Simulation summary

rubidium sodium zinc fluoride Rb2NaZnF6 (Fm-3m); SevenNet-0 (machine-learned potential); Voigt–Reuss–Hill shear modulus 17.50 GPa; Young's modulus E in the Hill approximation 45.42 GPa; elastic modulus C11 62.64 GPa; elastic modulus C12 24.86 GPa; elastic modulus C44 16.63 GPa; Hill-averaged Poisson ratio 0.298
titanium manganese telluride TiMnTe4 (P-3m1), under an applied pressure of 1.5 GPa; HSE06; DOS within ~0.2 eV of E_F 0.410 states/eV per atom; spin polarisation near the Fermi level 71.50 %; maximum local spin moment 3.935 Bohr magnetons
yttrium ruthenium copper carbide YRu2Cu2C (P4/mmm); optPBE-vdW; volume 14.8 Å3/atom
yttrium palladium silicide YPd2Si2 (I4/mmm); PET-OMAD-S (machine-learned potential); bulk modulus B 134 GPa
Si2C3 (C2/m); HSE06; average distance from Si to its 2 nearest neighbors 1.868 angstrom
Zr5NbN6 (P-6m2); PBEsol; elastic modulus C33 556.3 GPa; elastic modulus C44 133.5 GPa; Hill-averaged Poisson ratio 0.253; aggregate compressional wave velocity V_P 8.056 km/s; transverse sound velocity v_t of the polycrystalline aggregate 4.636 km/s; Θ_D (elastic) 678.3 K
Ga2Al2PBi3 (R3m); LDA; volume 27.8 Å3/atom
CdZnSSe (P3m1), biaxially strained by -2.4% in the (0001) plane, cell otherwise fixed; r²SCAN; elastic strain energy 12.64 meV/atom; average in-plane stress (σ_xx + σ_yy)/2 (tensile > 0) -3.690 GPa
CuCrO2 (Cmcm); AM05+U; maximum local spin moment 2.948 Bohr magnetons; vs observed: CuCrO2 (R-3m): ordered moment = 2.8 μB (for Cr, give or take 0.2, the largest moment of an elliptical helix, at 5 K, by neutron diffraction, on a single crystal)
LiHfRhSi (F-43m); PET-MAD-S 1.6 (machine-learned potential); volume 14.4 Å3/atom
rutile GeO2, under +5.4% shear between [001] and [100]; SOGGA; elastic strain energy 12.23 meV/atom; shear stress τ 7.698 GPa
strontium cadmium oxide Sr2Cd3O5 (Cmmm); r²SCAN (remark: without LO-TO splitting); ω_max(Γ) 586 cm-1
YBiO2I2 (P4mm), biaxially strained by +3% in the (001) plane, cell otherwise fixed; r2SCAN+D3(BJ) (remark: without LO-TO splitting); ω_max(Γ) 454 cm-1
magnesium aluminum niobium oxide Mg2AlNbO6 (Fm-3m); PBEsol; volume 10.8 Å3/atom
niggliite (PtSn); HSE06; volume 20.1 Å3/atom; vs observed: volume = 19.91 Å³/atom (diffraction)
Cs2K2Cd4AsP3 (Cm); PBEsol; volume 29.9 Å3/atom